DFT results

| Formula | Symmetry | Case | Functional | Remark | Calculated energy gap [eV] | experiment |
|---|---|---|---|---|---|---|
| Co3Si | I4/mmm | - | r2SCAN meta-GGA | - | 0.00 | Co3Si (phase not stated): band gap = 0 eV (metallic, no gap) |
| Ga3Co4Ta | I4/mmm | (100)-oriented surface, slab thickness = 8.2 Å | HISS | - | 0.00 | - |
| Bi4TiHf3 | Pmmn | - | HSE06+D3(BJ) | - | 0.00 | - |
| NiMoB2 | P21/m | - | HSE06 hybrid DFT | - | 0.00 | - |
| Ti2VSe6 | C2/m | sheet, 1 layer | HSE06+D3(BJ) | - | 0.00 | - |
| delafossite AgScO2 | R-3m | (11-20)-oriented surface, slab thickness = 9.6 Å | HSE06 hybrid DFT | - | 3.56 | bulk AgScO2 (R-3m): optical gap = 3.8 eV (powder, diffuse reflectance) |
| MnSnSe4 | P2/m | sheet, 2 layers | PBEsol+SOC | - | 0.00 | - |
| Bi3AsSe2 | C2/c | (010)-oriented surface, slab thickness = 20.7 Å | HSE06 hybrid DFT | - | 0.00 | - |
| Rb2PdO2 | Immm | (010) surface, 6.1 Å film | DFT (PBEsol) | - | 0.22 | - |
| Ir3Sc4 | R-3m | (0001)-oriented surface, slab thickness = 21.9 Å | HSE12s | - | 0.00 | - |
| Ba2AuN | R-3m | (11-20) surface, 14.0 Å film | HSE06 hybrid DFT | - | 1.09 | - |
| Zn2HgCdTe3Se | Pm | - | PBEsol+D3(BJ) | - | 0.33 | - |
| CuAgSb | I4/mmm | (001)-oriented surface, slab thickness = 12.6 Å | DFT (PBEsol) | - | 0.00 | - |
| Pt4Rh3Cr2 | C2/m | (001)-oriented surface, slab thickness = 15.3 Å | r2SCAN meta-GGA | not the ground state; doubtful | 0.00 | - |
| Al3Ni2Ta | P4/mmm | - | DFT-LDA | - | 0.00 | - |
| Ti2Zr3S10 | C2/m | - | HISS | - | 1.55 | - |
| MnCo | Pmma | - | r2SCAN-L | - | 0.00 | - |
| CrLiSe2 | - | slab model of the (11-20) surface, ~7 Å slab cut parallel to {110} of the cubic parent structure, with Cu occupying the outermost Li sites | r2SCAN meta-GGA | - | 0.29 | - |
| SrSbO2Cl | Cmcm | (100)-oriented surface, slab thickness = 11.3 Å | HSE12 | - | 3.19 | - |
| Th2NSbO | - | slab model of the (100) surface, ~10 Å thick, outermost Th replaced by Hf | r2SCAN meta-GGA | - | 0.00 | - |
| V2CuGa | P21/m | (010) surface, 4.7 Å film | r2SCAN meta-GGA | - | 0.00 | - |
| PdSrP | P63/mmc | (11-20)-oriented surface, slab thickness = 6.1 Å | HSE06 hybrid DFT | - | 0.00 | - |
| BiAg3Rb2CsSb | R3m | - | DFT-LDA | - | 1.16 | - |
| Ni2Ge3O8 | C2/m | (110)-oriented surface, slab thickness = 14.6 Å | DFT (PBEsol) | - | 0.31 | - |
| TaCrB4 | P6/mmm | (11-20) surface, 9.2 Å film | PBEsol+DMFT | - | 0.00 | - |
| BeMgSe2 | Cm | (010)-oriented surface, slab thickness = 7.7 Å | HISS | - | 4.33 | - |
| Ga3P2As | Cc | - | HISS | - | 2.42 | - |
| CdNa6Ge2 | C2/m | (010)-oriented surface, slab thickness = 10.4 Å | HSE12s | - | 0.00 | - |
| HgZn3Au4Zr8 | Immm | - | DFT (PBEsol) | - | 0.00 | - |
| Zn4Cd2Mg2Te5Se3 | Pm | - | r2SCAN0 | - | 2.68 | - |
| MnRbO4 | Pnma | - | HSE06 hybrid DFT | - | 3.59 | - |
| TiWHf2O8 | Imm2 | (100)-oriented surface, slab thickness = 10.0 Å | MS1 | - | 0.00 | - |